Measurements on Si3N4 (P31c) find a highest zone-centre phonon of 1034 cm⁻¹ (powder, Raman spectroscopy at room temperature). DFT-PBEsol predicts that alpha-Si3N4 (remark: without LO-TO splitting) has a top optical phonon of 1013 cm-1.
PET-MAD-S 1.6 (machine-learned potential) gives tetragonal TlAlAs2 (P4/mmm, no. 123) (under 3 GPa pressure) (remark: without LO-TO splitting) a top optical phonon of 249 cm-1.
MACE-MPA-0 (machine-learned potential) predicts that orthorhombic HfZr3S8 (Pmmm, no. 47) (remark: without LO-TO splitting) has a top optical phonon of 291 cm-1.
Experimentally, CuInSe2 (I-42d) at ambient pressure has a highest zone-centre phonon of 212 cm⁻¹ (unpolarised far-infrared reflectivity). DFT (LDA) predicts that α-CuInSe2 (under 1 GPa pressure) (remark: without LO-TO splitting) has a top optical phonon of 226 cm-1.